Computed values

Crystal & Symmetry & System & Method & Remark & Computed band gap [eV] & expt. \\
\hline
Al$_{5}$Ni$_{2}$Co$_{2}$Rh (110) & P4/mmm & 8.1-Å-thick slab & HSE06 hybrid DFT & - & 0.00 & - \\
titanium(IV) sulfide (TiS$_{2}$) & P6$_{3}$mc & sheet, 2-layer slab & optPBE-vdW & doubtful: the gap is so narrow that the bands may be crossed or inverted & 0.07 & TiS2 (P-3m1): band gap 1.0 eV (film, 1 layer, ARPES) \\
AgYMg$_{2}$ & - & (110) film, approximately 7 Å thick, with In on the outermost Mg sites & r2SCAN meta-GGA & - & 0.00 & - \\
Be$_{4}$Si$_{4}$SbNAs$_{6}$ & P1 & - & DFT (PBEsol) & - & 0.00 & - \\
beryllium diphosphide (BeP$_{2}$) & P2$_{1}$/c & - & HSE12s & - & 1.73 & - \\
PdCo$_{3}$ (0001) & P6$_{3}$/mmc & 8.2-Å-thick slab & HISS & - & 0.00 & - \\
Ga$_{2}$Pt$_{2}$Ba (100) & P4/nmm & 8.9-Å-thick slab & r2SCAN+D3(BJ)+SOC & - & 0.00 & - \\
cubic perovskite caesium cadmium bromide & - & - & r2SCAN meta-GGA & - & 1.40 & CsCdBr3 (P63/mmc): optical gap 4.1 eV (experimental value quoted from earlier work) \\
BiAlO3 & - & (100) film, about 8 Å thick (on the ordered crystal's own axes), with Y for the outermost Bi & HSE06 hybrid DFT & - & 3.88 & - \\
PdAu4Ag3 & I4/mmm & (100) surface, 10.1 Å film & BEEF-vdW & - & 0.00 & - \\
PdCo & - & (10-10) film, roughly 9 Å in thickness, corresponding to a {211} face of the cubic parent & HSE06 hybrid DFT & - & 0.00 & - \\
NbTi (001) & P4/nmm & 6.4-Å-thick slab & MGGAC & - & 0.00 & - \\
Ge2SnN4 & R3m & - & DFT (PBEsol) & - & 1.00 & - \\
Zn$_{2}$AuCa & - & (010) film, thickness: approx. 10 Å, indexing: ordered cell, substitution: Li for outermost Ca & WC & - & 0.00 & - \\
RuCuAl4 & - & (100) film, about 12 Å thick & HSE06 hybrid DFT & - & 0.00 & - \\
Zn$_{2}$Pd$_{3}$Nb (110) & P4/mmm & 8.0-Å-thick slab & HSE06 hybrid DFT & - & 0.00 & - \\